With DFT (r2SCAN), we obtain for CaAg3Ge (No. 99) a theoretical density of 6.866 g cm⁻³, an average nearest-neighbor distance ⟨d_NN⟩ of 2.699 angstrom, a unit-cell parameter a of 4.254 angstrom, a lattice parameter c of 5.831 angstrom and a mean distance between the Ag site and its first-shell neighbors of 2.834 angstrom. Calculations on WFeCoSi (No. 216) with r²SCAN+rVV10 yield a DOS within ~0.2 eV of E_F of 0.448 states/eV per atom, a ⟨v_F⟩ of 4.283 10⁵ m/s, a spin polarisation in the vicinity of the Fermi level of 77.59 % and a max. atomic spin moment m_s of 1.475 μB. With HISS+SOC, we obtain for NaLuRuH6 (No. 216) (shear strain of +6.75% between the [110] and [001] directions) a computed min. direct gap of 4.713 eV. With DFT (PBEsol), we obtain for Mg2CdZn2Se5 (No. 44) a volume of 25.0 Å3/atom. With TPSS, we obtain for Si3C (Imm2) (-3% biaxial strain in the (001) plane) a DOS within ~0.2 eV of E_F of 0.185 states/eV per atom. With DFT (PBEsol), we obtain for rocksalt HfN (No. 225) (shear strain of +3.6% between the [110] and [001] directions) a DOS within ~0.2 eV of E_F of 0.296 states/eV per atom, a ⟨v_F⟩ of 10.92 10⁵ m/s, an unscreened plasma energy averaged over polarisation directions of 9.205 eV, a ⟨ρλ⟩ (orientational average) of 6.659 10⁻¹⁶ Ω m², a strain-induced change in total energy of 5.096 meV/atom and a shear stress σ_s of 4.052 GPa. Experimentally, HfN (Fm-3m) has a plasma energy of 8.09 eV (film, 295 K, Drude-Lorentz fit to published optical spectra). Calculations on Na2PbSnCl6 (No. 146) (-1% axial strain in the [0001] direction) with hybrid DFT (HSE06) yield a computed min. direct gap of 4.384 eV. Calculations on ZrZnAl2 (No. 123) (external pressure of 1.5 GPa) with hybrid DFT (HSE06) (remark: without LO-TO splitting) yield a maximum zone-center phonon frequency (no LO-TO splitting) of 334 cm^-1.